Simulation summary

Cd$_{5}$S$_{3}$Te$_{2}$ (No. 8) by DFT (LDA) => calculated widest gap near the Fermi level 0.242 eV, calculated gap between filled and empty levels 0.242 eV [experiment: CdS0.6Te0.4 (alloy): optical gap 1.54 eV (film, direct allowed transition, Tauc plot)]
SiN2 (Pa-3), Na substituting for Si, 1 in 16 by DFT (r2SCAN) => calculated widest gap near the Fermi level 5.108 eV, calculated gap between filled and empty levels 0.000 eV
PtN2 (Pa-3), Nb substituting for Pt, 1 in 8 by evGW0@r2SCAN => calculated widest gap near the Fermi level 0.545 eV, calculated gap between filled and empty levels 0.545 eV
B-O$_{5}$Ta$_{2}$, substitutional In on the Ta site, site fraction 1/8 by PBE0 (remark: doubtful) => calculated widest gap near the Fermi level 2.718 eV [experiment: undoped O5Ta2 (phase not stated): band gap 4.2 eV (300 K)]
Cd6S2SeTe3 (Cm), neutral Se-on-S antisite (site 2 of 2), 36-atom cell by AK13 => calculated widest gap near the Fermi level 1.827 eV, calculated gap between filled and empty levels 1.827 eV
MnO$_{4}$U (No. 74) by DFT (r2SCAN) => calculated widest gap near the Fermi level 0.252 eV, calculated gap between filled and empty levels 0.136 eV
Zr3TiS8, sheet by DFT (r2SCAN) => calculated widest gap near the Fermi level 1.056 eV, calculated gap between filled and empty levels 1.056 eV
AuHgKS$_{2}$ (No. 2), neutral S vacancy (site 1 of 2), supercell size: 30 atoms by DFT-PBEsol => calculated widest gap near the Fermi level 1.357 eV, calculated gap between filled and empty levels 1.357 eV
hexagonal perovskite barium nickel trioxide, Cd_Ni, substitution level 1/6 by hybrid DFT (HSE06) => calculated widest gap near the Fermi level 1.704 eV, calculated gap between filled and empty levels 1.387 eV, net spin moment of the cell 2 μB, largest spin moment on one atom 0.305 μB
Cd$_{3}$Se$_{4}$Zn (No. 38) by DFT (LDA) => calculated widest gap near the Fermi level 0.328 eV, calculated gap between filled and empty levels 0.328 eV
HgS$_{3}$Zn$_{2}$ (No. 160), substitutional Mg on the Zn site (site 1 of 2), site fraction 1/8 by DFT-PBEsol => calculated widest gap near the Fermi level 0.750 eV, calculated gap between filled and empty levels 0.750 eV
In$_{2}$N$_{7}$Sc$_{2}$Y$_{3}$ (No. 160), neutral In antisite on the Sc site (site 1 of 2), supercell size: 42 atoms by r2SCAN0 => calculated widest gap near the Fermi level 3.256 eV, calculated gap between filled and empty levels 3.256 eV
CsAgO (I4/mmm), neutral Ag vacancy, 36-atom cell by hybrid DFT (HSE06) => calculated widest gap near the Fermi level 2.139 eV, calculated gap between filled and empty levels 0.207 eV, net spin moment of the cell 1 μB, largest spin moment on one atom 0.421 μB
CsFH$_{2}$Na$_{2}$ (No. 71), neutral Na vacancy, supercell size: 30 atoms by DFT (r2SCAN) => calculated widest gap near the Fermi level 3.178 eV, calculated gap between filled and empty levels 0.000 eV
As$_{2}$Zn (No. 14) by DFT (LDA) => calculated widest gap near the Fermi level 0.242 eV, calculated gap between filled and empty levels 0.242 eV [experiment: band gap 0.92 eV]
AsSbTe$_{3}$ (No. 62), substitutional Cl on the Te site (next to 1 As and 2 Sb), site fraction 1/24 by HSE06+D3(BJ) => calculated widest gap near the Fermi level 0.360 eV, calculated gap between filled and empty levels 0.000 eV
GaIn$_{2}$P$_{3}$ (No. 4) by mBJ => calculated widest gap near the Fermi level 1.810 eV, calculated gap between filled and empty levels 1.810 eV
Mg$_{5}$O$_{6}$V (No. 12), substitutional F on the O site (site 2 of 2), site fraction 1/18 by r2SCANh => calculated widest gap near the Fermi level 1.122 eV, calculated gap between filled and empty levels 1.122 eV, net spin moment of the cell 10 μB, largest spin moment on one atom 2.646 μB
Cd$_{3}$Te$_{8}$Zn$_{5}$ (No. 25) by hybrid DFT (HSE06) => calculated widest gap near the Fermi level 1.836 eV, calculated gap between filled and empty levels 1.836 eV
FeNi$_{2}$O$_{6}$Rh (No. 146) by hybrid DFT (HSE06) => calculated widest gap near the Fermi level 1.113 eV, calculated gap between filled and empty levels 0.429 eV, largest spin moment on one atom 4.087 μB
CaZnSbH (P3m1), neutral Zn vacancy, 36-atom cell by hybrid DFT (HSE06) => calculated widest gap near the Fermi level 1.403 eV, calculated gap between filled and empty levels 0.000 eV
Mg2Cd3S4Te (I-4m2), Au substituting for Cd (next to 4 S), 1 in 15 by DD-r2SCANH (remark: doubtful: the k-mesh, or the interpolation on it, may be too coarse) => calculated widest gap near the Fermi level 1.850 eV, net spin moment of the cell 1 μB
NiO$_{4}$W (No. 13), substitutional Al on the W site, 12.5% Al doping by hybrid DFT (HSE06) (remark: not the ground state) => calculated widest gap near the Fermi level 1.479 eV, calculated gap between filled and empty levels 0.129 eV, net spin moment of the cell 13 μB, largest spin moment on one atom 1.696 μB [experiment: NiO4W (P2/c): optical gap 3.0 eV (from a Tauc plot that assumes an indirect gap, at room temperature, by optical absorption, on a platelet of compacted powder)]
F$_{6}$SrTi (No. 225), substitutional vanadium on the Ti site, site fraction 1/4 by vdW-DF-C09 => calculated widest gap near the Fermi level 3.708 eV, calculated gap between filled and empty levels 0.000 eV